Calculated properties

NbZr11Cs2Te8 in Pmma was studied in r2SCAN, where its cell volume per atom equals 30.6 Å3/atom.

zinc-blende BeSe in F-43m was studied in r2SCAN, where its cell volume per atom equals 17.2 Å3/atom.

Within r2SCAN, LaAlSi2 in P-3m1 is found to have a cell volume per atom of 21.7 Å3/atom. As measured, LaAlSi2 (P-3m1) has a volume of 21.80 Å³/atom (diffraction).

Within r2SCAN, AlGa2Ru2 in I4/mmm is found to have a cell volume per atom of 13.7 Å3/atom.

Within r2SCAN, PtRh2Mg4 in I4/mmm is found to have a cell volume per atom of 15.8 Å3/atom.

Within r2SCAN, MgIr3 in Imm2 is found to have a cell volume per atom of 14.4 Å3/atom.

Within r²SCAN+rVV10, Ca2TeCl2 in P-3m1 is found to have a cell volume per atom of 27.7 Å3/atom.

Within r2SCAN, InIr2Zr2 in P4/mbm is found to have a cell volume per atom of 19.0 Å3/atom.

NbNaSeS in P6_3mc was studied in r²SCAN+rVV10, where its cell volume per atom equals 18.8 Å3/atom.

BaV2O6 in P-31m was studied in r²SCAN+rVV10, where its cell volume per atom equals 13.4 Å3/atom.

Within r2SCAN, Gd2Ni4GaP3 in P4mm is found to have a cell volume per atom of 14.7 Å3/atom.

Within r²SCAN+rVV10, IrThCa in Pnma is found to have a cell volume per atom of 26.4 Å3/atom.

Within r²SCAN+rVV10, Ca3SbN in Pm-3m is found to have a cell volume per atom of 22.5 Å3/atom. As measured, it has a volume of 22.87 Å³/atom (diffraction).

Tm2SiO5 in P2_1/c was studied in r2SCAN, where its cell volume per atom equals 12.1 Å3/atom. Experiment gives it a volume of 12.20 Å³/atom (diffraction).

AlLiGeO4 in Imma was studied in r2SCAN, where its cell volume per atom equals 9.3 Å3/atom. When AlLiGeO4 (R-3) is measured, the volume is 11.98 Å³/atom (diffraction).

Rh4As2P3Te3 in P1 was studied in r2SCAN, where its cell volume per atom equals 18.4 Å3/atom.

SnPd7S in Amm2 was studied in PBEsol, where its cell volume per atom equals 15.2 Å3/atom.

Within r²SCAN+rVV10, ZnCdSeS in R3m is found to have a cell volume per atom of 23.7 Å3/atom.

Within r2SCAN, ScBaF5 in C2/m is found to have a cell volume per atom of 14.8 Å3/atom.

Within r2SCAN, BaZrTeO6 in P312 is found to have a cell volume per atom of 16.2 Å3/atom.

AlRuU in P-62m (no spin) was studied in r2SCAN, where its cell volume per atom equals 17.9 Å3/atom.

Within r2SCAN, Ni2ScHo2 in P4/mbm is found to have a cell volume per atom of 20.1 Å3/atom.

Within r²SCAN+rVV10, In2CaS4 in P-3m1 is found to have a cell volume per atom of 25.5 Å3/atom. As measured, In2CaS4 (Fd-3m) has a volume of 22.33 Å³/atom (diffraction).

Within PBE, Ir3Ce in Pm-3m is found to have a cell volume per atom of 17.0 Å3/atom. When Ir3Ce (R-3m) is measured, the volume is 17.65 Å³/atom (diffraction).